| crystal | space group | case | theory | remark | result | expt. |
|---|---|---|---|---|---|---|
| tetragonal Hf3Mn2Ag | P4/mmm | external pressure of 15 GPa | DFT (LDA) | - | electronic DOS in a window of about ±0.2 eV centered on the Fermi energy 0.724 states/eV per atom | - |
| tetragonal NiGe2SeTe2 | I4/mmm | in the SnGe2SeTe2 lattice | DFT-PBEsol | - | electronic DOS in a window of about ±0.2 eV centered on the Fermi energy 0.685 states/eV per atom | - |
| Ge7C | P-43m | - | GFN1-xTB (tight binding) | - | electronic DOS in a window of about ±0.2 eV centered on the Fermi energy 0.092 states/eV per atom | - |
| hexagonal Pd2Se | P63/mmc | in the Pd2Te lattice | M11-L | - | electronic DOS in a window of about ±0.2 eV centered on the Fermi energy 0.693 states/eV per atom | - |
| orthorhombic RhPd3 | Cmmm | - | MS0 | - | electronic DOS in a window of about ±0.2 eV centered on the Fermi energy 1.556 states/eV per atom; ⟨vF⟩ 2.930 10⁵ m/s | - |
| monoclinic Fe7Ni3 | C2/m | uniaxially strained by +2% along [001] | DFT-r2SCAN | - | electronic DOS in a window of about ±0.2 eV centered on the Fermi energy 0.731 states/eV per atom; spin polarisation of the electronic states near the Fermi level -65.72 %; maximum local spin moment 2.810 μB | - |
| ZrTaW | Imma | - | DFT-PBEsol | - | electronic DOS in a window of about ±0.2 eV centered on the Fermi energy 1.086 states/eV per atom | - |
| trigonal W2Mo2CrN5 | P3m1 | uniaxially strained by +1.5% along [0001] | TPSS | - | electronic DOS in a window of about ±0.2 eV centered on the Fermi energy 0.684 states/eV per atom | - |
| B20 PdAl | - | - | HISS+SOC | - | electronic DOS in a window of about ±0.2 eV centered on the Fermi energy 0.216 states/eV per atom | - |
| tetragonal Ti2RuSi2 | P4/mbm | uniaxially strained by -1.6% along [100] | revTPSS | - | electronic DOS in a window of about ±0.2 eV centered on the Fermi energy 0.577 states/eV per atom | - |
| monoclinic AuSn4InSb4 | P2 | uniaxially strained by -0.5% along [001] | DFT-HSE06 | doubtful | electronic DOS in a window of about ±0.2 eV centered on the Fermi energy 0.424 states/eV per atom | - |
| hexagonal Ta2Nb2VN5 | P-6m2 | - | DFT-r2SCAN | - | electronic DOS in a window of about ±0.2 eV centered on the Fermi energy 0.060 states/eV per atom | - |
| hexagonal Sc6PtS2 | P-62m | - | DFT-r2SCAN | - | electronic DOS in a window of about ±0.2 eV centered on the Fermi energy 1.040 states/eV per atom | - |
| tetragonal SrLuFe2O5 | P4/mmm | - | DFT-PBEsol | - | electronic DOS in a window of about ±0.2 eV centered on the Fermi energy 0.431 states/eV per atom; spin polarisation of the electronic states near the Fermi level -40.11 %; Voigt–Reuss–Hill shear modulus 76.74 GPa; VRH-averaged elastic modulus E 193.8 GPa; elastic modulus C11 304.6 GPa; elastic modulus C12 146.9 GPa | - |
| cubic PmPo | Fm-3m | - | PBEsol+SOC | - | electronic DOS in a window of about ±0.2 eV centered on the Fermi energy 0.620 states/eV per atom | - |
| VPd3 | Pm-3m | +0.5% biaxial strain in the (001) plane | r2SCAN-L | - | electronic DOS in a window of about ±0.2 eV centered on the Fermi energy 0.976 states/eV per atom; spin polarisation of the electronic states near the Fermi level 72.99 %; maximum local spin moment 1.549 μB; strain energy -0.406 meV/atom; half-trace of the in-plane stress tensor (compression negative) 0.972 GPa | - |
| orthorhombic CdSr2RhO5 | Immm | - | DFT (LDA) | - | electronic DOS in a window of about ±0.2 eV centered on the Fermi energy 0.314 states/eV per atom | - |
| cubic TiCo3 | Fm-3m | - | DFT-r2SCAN | - | electronic DOS in a window of about ±0.2 eV centered on the Fermi energy 1.108 states/eV per atom; ⟨vF⟩ 2.442 10⁵ m/s; spin polarisation of the electronic states near the Fermi level -41.59 %; maximum local spin moment 1.972 μB | - |
| hexagonal Nb4Ga3 | P6/mmm | +1% [1-100] uniaxial strain, lateral dimensions fixed | DFT-PBEsol | - | electronic DOS in a window of about ±0.2 eV centered on the Fermi energy 0.848 states/eV per atom; strain energy 1.043 meV/atom; uniaxial stress (+ tensile, − compressive) 2.616 GPa | - |
| 1T-NbSe2 | P-3m1 | +4.5% shear strain between [0001] and [11-20] | r2SCAN+rVV10 | - | electronic DOS in a window of about ±0.2 eV centered on the Fermi energy 0.589 states/eV per atom; ⟨vF⟩ 4.658 10⁵ m/s | - |
| monoclinic CrSi | P21/c | uniaxially strained by -1% along [100] | DFT (LDA) | - | electronic DOS in a window of about ±0.2 eV centered on the Fermi energy 0.669 states/eV per atom | - |
| trigonal IrRu4Ag | P3m1 | - | TPSS | - | electronic DOS in a window of about ±0.2 eV centered on the Fermi energy 0.887 states/eV per atom | - |
| orthorhombic CoNi | Pmma | external pressure of 10 GPa | DFT (LDA) | - | electronic DOS in a window of about ±0.2 eV centered on the Fermi energy 1.029 states/eV per atom; ⟨vF⟩ 2.630 10⁵ m/s; spin polarisation of the electronic states near the Fermi level -70.93 %; maximum local spin moment 1.617 μB; magnetocrystalline anisotropy energy (positive for an easy axis) -0.008 meV/atom; MCA energy density (+ easy axis, − easy plane) -0.126 MJ/m³ | Co0.5Ni0.5 (alloy, Fm-3m) at ambient pressure: magnetic anisotropy constant = -0.0108 MJ/m³ (293 K, K1; composition in %); CoNi (alloy, Fm-3m) at ambient pressure: ordered moment = 1.8 μB (for Co, neutron diffuse scattering) |
| 1T-SiTe2 | - | - | mBEEF | - | electronic DOS in a window of about ±0.2 eV centered on the Fermi energy 0.399 states/eV per atom; ⟨vF⟩ 4.737 10⁵ m/s | - |
| trigonal MgZn2Bi2 | P-3m1 | - | HSE12s | - | electronic DOS in a window of about ±0.2 eV centered on the Fermi energy 0.160 states/eV per atom | - |
| rhombohedral ZnIrH6 | R-3 | - | BEEF-vdW | - | electronic DOS in a window of about ±0.2 eV centered on the Fermi energy 0.211 states/eV per atom | - |
| monoclinic WHfTe4 | Cm | - | DFT (LDA) | - | electronic DOS in a window of about ±0.2 eV centered on the Fermi energy 0.661 states/eV per atom | - |
| Rh3Au | Cmmm | - | DFT-PBEsol | - | electronic DOS in a window of about ±0.2 eV centered on the Fermi energy 1.646 states/eV per atom; ⟨vF⟩ 3.174 10⁵ m/s | - |
| orthorhombic MgTiAg4 | Cmmm | +1.5% [100] uniaxial strain, lateral dimensions fixed | DFT-PBEsol | - | electronic DOS in a window of about ±0.2 eV centered on the Fermi energy 0.495 states/eV per atom; strain energy 2.504 meV/atom; uniaxial stress (+ tensile, − compressive) 3.009 GPa | - |
| ZrAl3-type Pd3In | I4/mmm | - | DFT (LDA) | doubtful: the average over energy may be far from the value at the Fermi level itself, and can even change the other way | electronic DOS in a window of about ±0.2 eV centered on the Fermi energy 0.519 states/eV per atom | - |
| orthorhombic CoGaAl2 | Cmcm | under biaxial strain of -3% in the (010) plane, other dimensions fixed | DFT-HSE06 | - | electronic DOS in a window of about ±0.2 eV centered on the Fermi energy 0.204 states/eV per atom; strain energy 21.40 meV/atom; half-trace of the in-plane stress tensor (compression negative) -9.011 GPa | - |
| tetragonal Ti6ZnSn | P4/mmm | under biaxial strain of +1.5% in the (001) plane, other dimensions fixed | DFT-r2SCAN | - | electronic DOS in a window of about ±0.2 eV centered on the Fermi energy 1.077 states/eV per atom; strain energy 5.204 meV/atom; half-trace of the in-plane stress tensor (compression negative) 3.731 GPa | - |